1. Ni$_{5}$Re (P$\bar{6}$2m, #189): LDA volume 10.7 Å³/atom
2. alpha-Ti (P6$_{3}$/mmc, #194): optB88-vdW volume 17.0 Å³/atom; vs measured: volume = 17.66 Å³/atom (diffraction)
3. Sn3Ge2Si3 (P3m1), at 1.5 GPa: r²SCAN volume 25.4 Å³/atom
4. Cl$_{6}$InLaLiNa (R3, #146): rev-vdW-DF2 volume 27.7 Å³/atom
5. AsBIn$_{3}$P$_{3}$ (Amm2, #38): GFN1-xTB (tight binding) volume 22.9 Å³/atom
6. V3Pb (Cmcm): SevenNet-0 (machine-learned potential) (remark: doubtful) volume 16.3 Å³/atom; vs measured: V3Pb (Pm-3n): volume = 15.04 Å³/atom (diffraction)
7. Hg3In3As2PSe3 (Cm): GGA-PBEsol volume 27.9 Å³/atom
8. ordered Cs$_{0.5}$Rb$_{0.5}$Se (Pmc2$_{1}$, #26): optB88-vdW volume 35.7 Å³/atom
9. W4SeTe7 (Cm), +0.8% uniaxial strain along [001]: rVV10 volume 26.1 Å³/atom
10. fluorite-type Al$_{2}$Pt (Fm$\bar{3}$m, #225), -3.6% uniaxial strain parallel to [001]: r²SCAN volume 17.0 Å³/atom; vs measured: unstrained Al2Pt (Fm-3m): volume = 17.20 Å³/atom (diffraction)
11. PPdY (F$\bar{4}$3m, #216): TM volume 19.9 Å³/atom
12. Nb$_{3}$W$_{2}$ (I4/mmm, #139): r2SCAN-L volume 17.2 Å³/atom